DFT results

When Rb2CoBr4 (P21/m) is calculated with r2SCAN+U, the magnetization M is 0.00 μB/atom.
When Al(CO₃)F (P6̄2c) is calculated with HSE06, the atomic volume is 12.5 Å3/atom.
We ran PBE on Heusler SmAu₂In and found that its atomic volume is 22.2 Å3/atom. In the lab, SmAu2In (Fm-3m) shows a volume of 21.19 Å³/atom (diffraction).
When V₄Se₈SI₄ (P4/nmm) is calculated with r2SCAN+rVV10, the magnetization M is 0.00 μB/atom.
We ran r2SCAN on intermetallic YCoSn (F4̄3m) (remark: the magnetic order is undecided) and found that its highest magnetic moment on any atom is 1.78 Bohr magnetons, its μ0M is 0.31 T, its magnitude of the spin polarisation P at the Fermi energy is 33 % and its lowest energy among non-FM spin configurations, referenced to FM is 2 meV per magnetic atom.
We ran r2SCAN on Co₆BeP₄ (cobalt beryllium phosphide) (P6̄m2) and found that its highest magnetic moment on any atom is 0.49 Bohr magnetons, its μ0M is 0.24 T, its magnitude of the spin polarisation P at the Fermi energy is 31 % and its lowest energy among non-FM spin configurations, referenced to FM is 5 meV per magnetic atom.
We ran r2SCAN+rVV10 on KSc₂InSe₄ (potassium scandium indium selenide) (P2/m) and found that its magnetization M is 0.00 μB/atom.
We ran PBE on B2 LaTe and found that its highest magnetic moment on any atom is 0.25 Bohr magnetons, its μ0M is 0.09 T, its magnitude of the spin polarisation P at the Fermi energy is 9 % and its lowest energy among non-FM spin configurations, referenced to FM is 6 meV per magnetic atom.
When CrBr₂ (chromium bromide) (Pnnm) is calculated with r2SCAN+U+rVV10, the atomic volume is 26.8 Å3/atom.
We ran PBEsol+DMFT at 600 K with U = 5.4 eV, paramagnetic on VBr₃ (vanadium bromide) (C2/m) (u: 5.4, double counting: following, kelvin: 600) and found that its gap in the paramagnetic DMFT spectral function is 0.4 eV, its maximum persistent local magnetic moment along one axis in the paramagnetic state (DMFT) is 2.1 Bohr magnetons and its maximum DMFT instantaneous local moment √⟨m_z²⟩ is 2.32 Bohr magnetons.
When AgFe(CO₃)₂ (R3̄) is calculated with r2SCANh, the highest magnetic moment on any atom is 4.04 Bohr magnetons, the μ0M is 0.00 T and the lowest energy among non-FM spin configurations, referenced to FM is -17 meV per magnetic atom.
We ran r2SCAN+U on MnFe4F15 (C2/c) and found that its highest magnetic moment on any atom is 4.08 Bohr magnetons, its μ0M is 0.18 T and its lowest energy among non-FM spin configurations, referenced to FM is -102 meV per magnetic atom.
When Li₂CaRu₃P₃ (lithium calcium ruthenium phosphide) (P4/nmm) is calculated with r2SCAN, the theoretical density is 5.05 g/cm3, the energy relative to competing phases is 18 meV/atom, the cohesion energy is 4.67 eV per atom and the DOS at the Fermi level is 0.17 per eV per atom.
When TiSe (titanium selenide) (P6₃/mmc) is calculated with PBEsol, the theoretical density is 6.39 g/cm3 and the DOS at the Fermi level is 0.63 per eV per atom.
When LiCaVO₄ (lithium calcium vanadium oxide) (Imma) is calculated with r2SCAN, the atomic volume is 12.6 Å3/atom.
We ran r2SCAN+U on Fr₂Fe₂U₃O₁₃ (francium iron uranium oxide) (R3̄m) and found that its highest magnetic moment on any atom is 3.66 Bohr magnetons, its μ0M is 0.00 T and its lowest energy among non-FM spin configurations, referenced to FM is -129 meV per magnetic atom.